{"formula": "AuCl3", "sg": "P21/c", "xc": "SCAN", "cell volume per atom [Å3/atom]": 27.3, "observed": "volume = 26.81 Å³/atom (diffraction)"}
{"formula": "CdO", "sg": "Fm-3m", "xc": "PET-OMAD, harmonic, on a structure that the potential relaxed and DFT didn't", "remark": "without LO-TO splitting", "ω_max(Γ) [1/cm]": 264, "observed": "highest zone-centre phonon = 262 cm⁻¹ (rocksalt, infrared measurements)"}
{"formula": "chalcopyrite CuAlSe2", "sg": "I-42d", "case": "on the r2SCAN structure", "xc": "r²SCAN with independent particles and HSE06's gap, where absorption reaches 1 per μm", "theoretical optical band gap energy [eV]": 2.43, "observed": "band gap = 2.65 eV"}
{"formula": "lawrencite (FeCl2)", "sg": "R-3m", "xc": "HSE06", "theoretical band gap [eV]": 3.61}
{"formula": "Ca2Mg5Si8O22(OH)2", "sg": "C2/m", "xc": "BLYP", "remark": "of the electrons alone, at long wavelengths", "RI": 1.64, "linear birefringence": 0.0362, "observed": "refractive index = 1.622 (tremolite, single crystal, at 589 nm, mean of the principal indices), size of the birefringence = 0.026 (tremolite, at 589 nm)"}
{"formula": "BaB₆", "sg": "Pm-3m", "case": "on the r2SCAN structure", "xc": "HISS", "theoretical minimum direct band gap [eV]": 0.55}
{"formula": "Ti3AlC2", "sg": "P63/mmc", "xc": "vdW-DF-cx", "remark": "the same as without the splitting, since it is a metal in vdW-DF-cx", "frequency of the highest optical mode at Γ with LO–TO splitting [1/cm]": 670}
{"formula": "rutile (TiO₂)", "xc": "RPBE, Reuss's bound, as under hydrostatic pressure", "bulk modulus B [GPa]": 183, "observed": "bulk modulus = 216 GPa (rutile)"}
{"formula": "trigonal Se", "xc": "r²SCAN+rVV10", "remark": "of the electrons alone, at long wavelengths", "RI": 3.29, "linear birefringence": 0.757, "observed": "refractive index = 2.5 (in the basal plane, 300 K), size of the birefringence = 1.04 (trigonal)"}
{"formula": "Rh₃Ce", "sg": "Pm-3m", "xc": "HSEsol", "magnetic moment per atom [μ_B/atom]": 0.00}
{"formula": "rhombohedral Bi2Te3", "sg": "R-3m", "case": "on the r2SCAN+rVV10 structure", "xc": "G0W0@r²SCAN", "theoretical minimum direct band gap [eV]": 0.91, "observed": "smallest direct gap = 0.18 eV"}
{"formula": "coulsonite (V₂FeO₄)", "xc": "vdW-DF2", "elastic stiffness coefficient c33 [GPa]": 198, "elastic stiffness coefficient c44 [GPa]": 52.0, "elastic stiffness coefficient c66 [GPa]": 52.0}
{"formula": "vacancy-ordered layered perovskite Bi₂Cs₃Br₉", "xc": "BEEF-vdW", "a-axis length [angstrom]": 8.272, "unit-cell edge length c [angstrom]": 10.212, "observed": "a = 7.972, c = 9.867 Å (X-ray diffraction)"}
{"formula": "TaAlCa₂O₆", "sg": "P2₁/c", "xc": "LDA", "clamped-ion dielectric permittivity ε(∞)": 4.37}
{"formula": "elpasolite FeNaCs₂Cl₆", "xc": "PBEsol", "remark": "without LO-TO splitting", "ω_max(Γ) [1/cm]": 284, "observed": "highest zone-centre phonon = 299.7 cm⁻¹ (single crystal, 110 K, polarised Raman scattering)"}
{"formula": "skutterudite RhSb₃", "xc": "HSE06", "theoretical minimum direct band gap [eV]": 0.19}